First-principles data

Cs2V2HF5 (Cmcm) by r2SCAN+U → magnetization M 0.00 Bohr magnetons per atom
Rb2Co2O5 (C2) by r2SCAN+U → formation energy -1.19 eV atom⁻¹
hulsite (Fe3O2(BO3)) by r2SCAN meta-GGA → formation energy -1.82 eV atom⁻¹
Eu2HClF2 (P-3m1) by r2SCAN meta-GGA → mass density 6.04 g/cm^3, E_compound − E_competing phases 72 meV per atom, atomisation energy per atom 4.50 eV atom⁻¹
LiFe2Ga (I4/mmm) by r2SCAN meta-GGA → calculated electronic band gap 0.00 eV
cubic potassium hexachlororhenate by DFT (PBE) → calculated min. direct gap 1.28 eV
NaTiAs (P4/nmm) by r2SCAN meta-GGA → largest local moment 1.11 μ_B, magnetic polarization J 0.00 T, abs((N_↑ − N_↓)/(N_↑ + N_↓)) at E_F 0.0 %, lowest energy among non-FM spin configurations, referenced to FM -9 meV per magnetic atom
vanadium(III) chloride (VCl3) (P-1) by r2SCAN+U → average volume per atom 24.7 Å3/atom [lab value: VCl3 (R-3): volume = 22.62 Å³/atom (diffraction)]
LaHgGa (P6_3mc) by r2SCAN meta-GGA → mass density 8.97 g/cm^3, E_compound − E_competing phases 14 meV per atom, atomisation energy per atom 3.10 eV atom⁻¹, D(E_F) 0.07 per eV per atom
RbRu2O5(OH) (Cm) by r2SCAN+rVV10 → maximum altermagnetic spin splitting 0.30 eV, average altermagnetic spin splitting 0.081 eV, energy gain of the most stable altermagnetic configuration over the lowest non-altermagnetic one 0.0 meV per magnetic atom
BaPt (P6_3/mmc) by DFT (PBE) → average volume per atom 31.0 Å3/atom [lab value: volume = 30.01 Å³/atom (293 K, diffraction)]
U3Ru2Si4 (P-62m) by r2SCAN meta-GGA → mass density 10.24 g/cm^3, E_compound − E_competing phases 102 meV per atom, atomisation energy per atom 5.83 eV atom⁻¹, D(E_F) 1.09 per eV per atom